DFT results

crystal; space group; case; method; remark; result; experiment
LaZr2Si; Cmcm; -; r2SCAN meta-GGA; doubtful: the cell is unstable against strain in DFT; bulk modulus B 63 GPa; -
tantalum(IV) selenide; No. 42; under biaxial strain of +2% in the (010) plane; HSE06+D3(BJ); -; "average DOS within approximately ±0.2 eV of the Fermi level 0.640 states/eV per atom; mean Fermi speed 3.403 10⁵ m/s; strain energy Es 11.88 meV/atom; mean in-plane normal stress in the tension-positive convention 4.505 GPa"; -
elemental chlorine; No. 64; -; DFT-LDA; "doubtful: it relaxed to a cell whose proportions differ from the given one's by over 8%; without LO-TO splitting"; highest Γ-point phonon frequency 453 1/cm; highest zone-centre phonon = 540 cm⁻¹ (15 K, Raman spectroscopy)
CuAgGeS3; No. 8; ε_biax = -2.25% in the (001) plane, all other strains zero; DFT-LDA; -; theoretical band gap 0.00 eV; -
NaYIn2I6; R3; -; r2SCAN-L; doubtful; conduction-band effective mass 1.64 mₑ; -
C2N2S3; No. 62; pressure: 2 GPa; HSE06+D3; -; volume 17.5 Å^3/atom; C2N2S3 (Pnma) at ambient pressure: volume = 20.20 Å³/atom (diffraction)
ordered TiCl1.5Br1.5; No. 38; -; BEEF-vdW; -; volume 29.4 Å^3/atom; -
Zr2TiCo2Si3; No. 36; under biaxial strain of +2% in the (001) plane; HISS; -; "average DOS within approximately ±0.4 eV of the Fermi level 0.441 states/eV per atom; strain energy Es 14.26 meV/atom; mean in-plane normal stress in the tension-positive convention 7.612 GPa"; -
Sc2Te; P63mc; -; HSE06 hybrid DFT; doubtful: it includes the strain energy of another functional's geometry; ΔHf -0.69 eV atom⁻¹; -
BaGa2P2O7; No. 155; fixed BaGa2B2O7 cell; DFT (PBEsol); doubtful: a control may not isolate what it is meant to, or may not be quite as described; harmonic mean of the directional hole effective masses 1.730 mₑ; -
Ti3Ga; Cmcm; on the lattice of Ti3Pb; r2SCAN meta-GGA; doubtful: the average over energy may be far from the value at the Fermi level itself, and can even change the other way; average DOS within approximately ±0.2 eV of the Fermi level 0.927 states/eV per atom; -
InY2Al4N7; No. 160; -; HSE06 hybrid DFT; -; theoretical direct band gap 2.486 eV; -